{"formula": "cesium triiodide", "sg": "Pnma", "xc": "HSE06@PBE", "computed lowest direct band-gap energy E_dir [eV]": 2.813, "observed": "band gap 1.79 eV (single crystal)"}
{"formula": "cadmium chloride", "sg": "R-3m", "case": "2D slab, 4 layers", "xc": "DFT (r2SCAN)", "computed lowest direct band-gap energy E_dir [eV]": 4.323, "observed": "bulk CdCl2 (R-3m): band gap 6.4 eV (single crystal, near-normal-incidence reflectance)"}
{"formula": "SiGeO4", "sg": "Cmmm", "case": "(100)-oriented surface, 6.1 Å film", "xc": "HSE06@PBE", "computed lowest direct band-gap energy E_dir [eV]": 4.912}
{"formula": "InAl2P2As", "sg": "P3m1", "xc": "DFT (PBEsol)", "computed lowest direct band-gap energy E_dir [eV]": 1.602}